DFT results

Ca2Cu3 [P-3m1] / MS1 / computed electronic band gap: 0.00 eV
HfS₄Si [I4₁/amd, tetragonal] / HSE06 hybrid DFT / computed electronic band gap: 2.68 eV
Mg₂STe [I-42d, tetragonal] / HSE06 hybrid DFT / computed electronic band gap: 3.34 eV
chalcopyrite CdSb₂Sn, -1.2% equibiaxial strain in (100) / HSE06 hybrid DFT / computed electronic band gap: 0.21 eV
TaSe2 [R-3m], +1% biaxial strain in the (0001) plane / DFT-LDA / computed electronic band gap: 0.00 eV [experimental value: unstrained TaSe2 (P63/mmc): band gap 0 eV (a metal, no gap)]
Al₃AsP₂ [P6₃mc, hexagonal] / RS-DDH / computed electronic band gap: 2.44 eV
CaLiN [Pnma, orthorhombic] / HSE06 hybrid DFT / computed electronic band gap: 2.37 eV
F₂H₄P₂Sn [C2/m, monoclinic], -3% equibiaxial strain in (001), other strain components zero / r2SCAN+D3(BJ) / computed electronic band gap: 1.78 eV